Measurements on AgBiS2 (P-3m1) find a volume of 22.79 Å³/atom (diffraction). According to PET-OMat-S (machine-learned potential), AgBiS2 in P4/mmm has a V/N of 23 Å³ per atom.

According to GGA-PBE, Bi4PO4Br in C2/m has a V/N of 20 Å³ per atom.

At the GGA-PBEsol level, Sc4TiN4P in Cm (-1.5% biaxial strain in the (100) plane) shows a V/N of 12 Å³ per atom.

At the GGA-PBE level, InGa4AlN6 in Cm shows a V/N of 12 Å³ per atom.

According to SevenNet-0 (machine-learned potential), LuCrO3 in R-3c has a V/N of 11 Å³ per atom.

At the MACE-MPA-0 (machine-learned potential) level, FePtNi in P3m1 (-0.8% biaxial strain in the (11-20) plane) shows a V/N of 13 Å³ per atom.

As measured, PbTiO3 (P4mm) has a volume of 12.67 Å³/atom (158 K, diffraction). According to GGA-PBEsol, cubic PbTiO3 in Pm-3m (started as Pmmm) has a V/N of 12 Å³ per atom.

In experiments on unstrained RbBr (Fm-3m), the volume is 40.65 Å³/atom (diffraction). According to PET-OMat-S+D3(BJ) (machine-learned potential), RbBr in Pm-3m (+2% biaxial strain in the (001) plane) has a V/N of 36 Å³ per atom.

In experiments on unstrained Si3N4 (P63/m), the volume is 10.39 Å³/atom (200 K, diffraction). At the r²SCAN level, beta-Si3N4 in P6_3/m (-1% uniaxial strain along [1-100]) shows a V/N of 10 Å³ per atom.

According to MACE-MPA-0 (machine-learned potential), CrTiMoN3 in P3m1 has a V/N of 9 Å³ per atom.

At the PET-OMAD-S (machine-learned potential) level, Ru2IrAg in Pmm2 shows a V/N of 14 Å³ per atom.

At the AM05 level, TaNbC in P3m1 shows a V/N of 14 Å³ per atom.